* tetragonal ScNiGa5 in P4/mmm: DFT (r2SCAN) ΔEf -0.47 eV atom⁻¹
* tetragonal CaBeC in P42/mmc: r2SCAN+rVV10 ρ_calc 2.31 g/cm^3, decomposition energy ΔEd (compound minus competing phases) 218 meV atom⁻¹, cohesive energy (E_coh) 4.62 eV atom⁻¹, Fermi-level density of states 0.20 per eV per atom
* ZnAs in Pbca, carriers: holes, per-atom: 0.05: DFT (PBEsol) superconducting critical temperature Tc at a hole concentration of 0.05 per atom 0.1 K, anisotropic Tc at a doping of 0.05 holes per atom 0.1 K, electron-phonon coupling strength at a hole concentration of 0.05 per atom 0.32, logarithmic average phonon frequency ω_log at 0.05 holes per atom 13.6 meV
* monoclinic silver cyanate in P21/m: optB86b-vdW net magnetic moment μ 0.00 Bohr magnetons per atom
* HgCdSiTe4 in P-421m, start: r²SCAN: GW (G₀W₀@r2SCAN) calculated band gap Eg 2.04 eV
* ZrPH in P-6m2: DFT (PBE) V/N 12.9 Å³/atom
* PbBi2S4 in R-3m: DFT (PBEsol) ε(0) 57.8
* monoclinic RaGeO3 in C2/c, gap: G0W0: the Bethe-Salpeter equation (on r2SCAN's bands, from G0W0's gap) calculated E_opt (lowest bright exciton, QP gap from G0W0) 5.68 eV
* TcO3 in Pm-3m: DFT (r2SCAN) ρ_calc 4.66 g/cm^3, decomposition energy ΔEd (compound minus competing phases) 5 meV atom⁻¹, cohesive energy (E_coh) 5.14 eV atom⁻¹, Fermi-level density of states 0.24 per eV per atom
* triclinic Ti2O3(C2O4) in P-1: r2SCAN+D4 ΔEf -2.31 eV atom⁻¹
* NbOBrCl in C2/c, gap: HSE06, wavelength: 496, thickness: 500: an independent-particle absorption spectrum (r2SCAN, shifted to HSE06's gap) calculated blueshift of the optical absorption onset from the electronic band gap 0.32 eV, refractive index at 496 nm 2.49, optical anisotropy Δn (496 nm) 0.786
* tetragonal calcium thiocyanate in P-421m: r2SCAN, of the electrons alone, at long wavelengths refractive index (RI) 1.839, birefringence 0.443
* cubic uranium trioxide in Pm-3m: the Bethe-Salpeter equation (on r2SCAN's bands) BSE-calculated electron–hole binding energy of the lowest-lying spin-singlet exciton 0.363 eV, energy of the lowest singlet exciton relative to the lowest triplet 156.7 meV
* ScNbO4 in Pnc2: DFT (r2SCAN) net magnetic moment μ 0.00 Bohr magnetons per atom
* 3R-LaCuO2, temperature: 300: DFT (PBEsol) largest principal value of the PBEsol BTE lattice thermal conductivity tensor at 300 K 17.22 W m⁻¹ K⁻¹, lattice thermal conductivity along the least conductive direction at 300 K (BTE, PBEsol) 11.15 W m⁻¹ K⁻¹, PBEsol-BTE phonon thermal conductivity anisotropy factor (maximum/minimum) at T = 300 K 1.54, PBEsol-BTE mean phonon thermal conductivity at 300 K neglecting phonon-isotope scattering 13.22 W m⁻¹ K⁻¹, mean frequency-normalised phonon broadening at 300 K from Boltzmann transport with the PBEsol functional 2.8 %, PBEsol BTE phonon MFP at 50% thermal conductivity accumulation at 300 K 126.5 nm
* rhombohedral TlSmS2 in R-3m, carriers: both: PBEsol, with HSE06's band energies electron density-of-states effective mass (HSE06) 3.11 m_e, hole mobility along the highest-mobility axis (full matrix elements) 120 cm² V⁻¹ s⁻¹, in-plane hole mobility (ab plane of a tetragonal, trigonal or hexagonal crystal) 78 cm² V⁻¹ s⁻¹, c-axis hole mobility (tetragonal, trigonal or hexagonal crystal) 120 cm² V⁻¹ s⁻¹, product of the hole mobility and the 3/2 power of the relative DOS effective mass 19 cm² V⁻¹ s⁻¹, hole transport lifetime τtr 18 fs
* Th3As4 in I-43d, temperature: 600, bands: hse06, carriers: electrons, doping: 19: AMSET without the carriers' screening of phonons (r2SCAN's bands fitted to HSE06's, with spin-orbit coupling) AMSET electron mobility along the second-best axis at 600 K 106 cm² V⁻¹ s⁻¹, Fröhlich scattering fraction for electrons in the impurity-free crystal at 600 K 97 %, Fröhlich scattering rate for electrons in the pristine material at 600 K 47.7 per ps, electron conductivity σn at 600 K (10¹⁹ electrons/cm³, AMSET) 156 S/cm, n-type Seebeck coefficient S (10¹⁹ cm⁻³, 600 K, AMSET) -287 μV/K
* orthorhombic TiGa2 in Cmmm: r2SCAN, from the Fermi surface average plasma frequency 3.78 eV
* tetragonal NaBaP in P4/nmm: r2SCAN+rVV10 V/N 28.0 Å³/atom; vs lab value: NaBaP (P-62m): volume 28.37 Å³/atom (diffraction)
* tetragonal CsLiMoSe4 in I-4: r2SCAN+rVV10 ρ_calc 4.30 g/cm^3, cohesive energy (E_coh) 3.66 eV atom⁻¹
* hexagonal ScTiAl3C4 in P63mc: DFT (r2SCAN) ρ_calc 3.63 g/cm^3, decomposition energy ΔEd (compound minus competing phases) 84 meV atom⁻¹, cohesive energy (E_coh) 6.07 eV atom⁻¹, Fermi-level density of states 0.11 per eV per atom
* cubic rubidium metaborate in Fd-3m: DFT (PBEsol) ρ_calc 5.03 g/cm^3
* monoclinic PbSnI4 in P2/m: hybrid DFT (HSE06) calculated band gap Eg 2.53 eV
* tetragonal KTl4Se2I in I4/mcm: hybrid DFT (HSE06) calculated Eg (direct) 0.68 eV